Simulation summary

- NaAlP2Se6, As_{P} in a sheet, 12.5% As: r²SCAN ionization energy 6.45 eV
- LaY6LuSi8 (Cm, No. 8): r²SCAN density of states within about 0.4 eV of the Fermi level 0.573 states/eV per atom, shear modulus (Hill average) 62.01 GPa, Young's modulus (Hill average) 150.2 GPa, energy of mixing from LaY3Si4 and Y3LuSi4 in the Cm structure -2.026 meV/atom, Poisson's ratio (Hill average) 0.211, longitudinal speed of sound in a polycrystal 5.807 km/s
- LaIn2Sn (P4/mmm), Ba substituting for La, 1 in 8: r²SCAN substitution energy 1.02 eV
- Ti2Pt2Pd (P4/mbm, No. 127), (100) slab, 14.6 Å film: HISS+SOC work function 4.41 eV
- Ta2Ti5WMo4 (I4/mmm, No. 139): HSE06 formation energy -0.01 eV/atom
- PdSe6I2 (P-1, No. 2), atomically thin sheet, 1 layer: r²SCAN+D3(BJ) ionization energy 5.75 eV
- Zr2NbCN2 (P-3m1, No. 164), (10-10) slab, 11.1 Å film: r²SCAN+SOC work function 3.36 eV
- Ge2N2O (Cm, No. 8), As_{Ge}, 1 in 12: DD-r²SCANH calculated gap between filled and empty levels 2.753 eV, net spin moment of the cell 1 μB, largest spin moment on one atom 0.249 μB
- GaAlS3, atomically thin sheet: LDA electron affinity 3.96 eV
- LaYAl2 (Fm-3m, No. 225): PBEsol density of states within about 0.4 eV of the Fermi level 0.459 states/eV per atom
- CsIO3 (Pmn2_1, No. 31): HSE12s calculated band gap 4.58 eV; vs experiment: CsIO3 (R3m): band gap = 4.2 eV (powder)
- ZrNb2MoN4 (P3m1, No. 156): r²SCAN lattice constant a 2.991 Å, lattice constant c 11.15 Å, density 8.248 g/cm³, mean distance to the nearest neighbour 2.191 Å, shortest distance between two atoms 2.134 Å
- In2Al4N3P3 (Cm, No. 8), Se_{P} (next to 2 Al and 2 In), 16.7% Se: HISS density of states within about 0.4 eV of the Fermi level 0.119 states/eV per atom
- WV2O5N (Cmm2, No. 35), close pair: HSEsol (remark: doubtful: it includes the strain energy of another functional's geometry) interaction energy of the pair (negative for attraction) 0.035 eV
- NiAs-type PdTe: PET-OMat-S (machine-learned potential) volume 22.0 Å³/atom; vs experiment: volume = 21.17 Å³/atom (diffraction)
- LaYPd4Al2 (P-6m2, No. 187), Y_{Pd}^{0} (11-fold site), 32-atom cell: r²SCAN density of states within about 0.4 eV of the Fermi level 0.562 states/eV per atom
- Hf4RhPd (Cmmm), (010) surface, 10.5 Å film: r²SCAN+SOC work function 4.24 eV
- Al5PSb4 (Imm2, No. 44), Sb_{Al}^{0} (next to 2 P and 2 Sb), 70-atom cell: HISS+SOC calculated widest gap near the Fermi level 1.435 eV, calculated gap between filled and empty levels 1.435 eV
- Sc2Rh4Cu2B (I4/mmm, No. 139), Sc_{Cu}^{0}, 36-atom cell, from the pure elements: PET-OMat-S (machine-learned potential) formation energy -0.21 eV
- Y5InTe4 (I4/m, No. 87): r²SCAN calculated band gap 0.00 eV
- HfNbMn2 (Fm-3m, No. 225), (110) slab, 4.3 Å film: SevenNet-0 (machine-learned potential) surface energy 2.40 J/m2
- CoNi6Sb (P4/mmm, No. 123): PBEsol+DMFT largest lasting moment of a d shell in the paramagnet 1.529 μB, largest instantaneous moment of a d shell 1.842 μB
- CdHg3BeSTe4 (Pm, No. 6): PET-OMAD-S (machine-learned potential) formation energy -0.18 eV/atom
- ScBi3O6 (P2_1/c, No. 14): r²SCAN0 calculated widest gap near the Fermi level 4.391 eV, calculated gap between filled and empty levels 4.391 eV
- YbPdPb (P-62m, No. 189), (10-10) slab, 20.3 Å film: r²SCAN surface energy 0.99 J/m2
- CdHg2Zn2Se5 (R3m, No. 160), (11-20) slab, 4.2 Å film: PBEsol electron affinity 3.94 eV
- Pd2Au (C2/c, No. 15), (001) slab, 4.6 Å film: EAM (force field) surface energy 1.28 J/m2
- WRh3 (C2/m), neutral N interstitial, 32-atom cell, Rh-rich: SOGGA (remark: doubtful: it includes the strain energy of another functional's geometry) formation energy 0.59 eV
- CaMgLa2 (P4/mmm, No. 123), (110) slab, 5.7 Å film: r²SCAN+D3(BJ)-ATM (remark: doubtful) density of states within about 0.2 eV of the Fermi level 0.997 states/eV per atom
- RbLiBr2 (P4/nmm, No. 129), (100) slab, 10.0 Å film: WC ionization energy 6.24 eV
- YPdZnGe2 (I-4m2, No. 119), Si_{Ge}, 1 in 10: SevenNet-l3i5 (machine-learned potential) substitution energy -0.30 eV
- B2 RuSi, Pb_{Ru}, 12.5% Pb: r²SCAN lattice constant a 2.993 Å, mean distance from the doped site to its 8 nearest neighbours 2.721 Å, change in volume per atom 8.530 %